Simulation summary

| Formula | Symmetry | Case | Theory | Remark | Result | expt. |
|---|---|---|---|---|---|---|
| monoclinic ordered Ge<sub>0.5</sub>Si<sub>0.5</sub>O<sub>2</sub> | P2<sub>1</sub> | (001) plane strained biaxially by -1.6% | GGA-PBEsol | - | lattice parameter a 4.920 Å; lattice constant b 4.957 Å; cell parameter along the c axis 7.047 Å; theoretical density 3.183 g/cc; mean nearest-neighbour (NN) spacing 1.666 Å; shortest Ge nearest-neighbour distance 1.743 Å | - |
| trigonal Au-Ag-In compound Au<sub>2</sub>AgIn | P3m1 | - | GGA-PBEsol | - | lattice parameter a 3.007 Å; cell parameter along the c axis 9.272 Å; theoretical density 14.10 g/cc; mean nearest-neighbour (NN) spacing 2.874 Å | - |
| rhombohedral FeCl<sub>2</sub> (iron dichloride) | R-3m | (0001) plane strained biaxially by +0.75% | rev-vdW-DF2 | - | lattice parameter a 3.497 Å; cell parameter along the c axis 17.46 Å; theoretical density 3.416 g/cc; mean nearest-neighbour (NN) spacing 2.455 Å; shortest Fe nearest-neighbour distance 2.455 Å; first-shell Fe bond distance (max.) 2.455 Å | unstrained FeCl2 (R-3m): a = 3.603, c = 17.536 Å (diffraction); unstrained FeCl2 (hexagonal, R-3m): density 3.16 g/cm³ (298 K) |
| Ti3VO8 | C2/m | +3% uniaxial strain along [010] | GGA-PBEsol | - | lattice parameter a 9.049 Å; lattice constant b 5.997 Å; cell parameter along the c axis 4.520 Å; theoretical density 4.368 g/cc; mean nearest-neighbour (NN) spacing 1.932 Å; shortest Ti nearest-neighbour distance 1.947 Å | - |
| hexagonal SiC (carborundum) | P6<sub>3</sub>mc | - | GGA-PBEsol | - | lattice parameter a 3.080 Å; cell parameter along the c axis 40.31 Å; theoretical density 3.216 g/cc; mean nearest-neighbour (NN) spacing 1.886 Å; shortest Si nearest-neighbour distance 1.885 Å; first-shell Si bond distance (max.) 1.895 Å | SiC (2H wurtzite, P63mc): density 3.2 g/cm³ (single crystal, X-ray density, X-ray diffraction) |
| monoclinic Fe3 Li3 O8 Sb1 | C2/m | - | PBE+U | - | lattice parameter a 10.45 Å; lattice constant b 6.183 Å; cell parameter along the c axis 6.125 Å; β (conventional cell) 125.6 deg | - |
| Ti2VCN2 | P-3m1 | +0.8% uniaxial strain along [0001] | GGA-PBE | doubtful | lattice parameter a 2.988 Å; cell parameter along the c axis 7.383 Å; theoretical density 5.431 g/cc; mean nearest-neighbour (NN) spacing 2.111 Å; shortest Ti nearest-neighbour distance 2.134 Å; first-shell Ti bond distance (max.) 2.135 Å | - |
| trigonal LaScO<sub>3</sub> (lanthanum scandium oxide) | P3m1 | - | GGA-PBE | - | lattice parameter a 3.711 Å; cell parameter along the c axis 5.944 Å; theoretical density 5.431 g/cc; mean nearest-neighbour (NN) spacing 2.197 Å | LaScO3 (perovskite, Pnma): density 5.786 g/cm³ (from unit-cell volume) |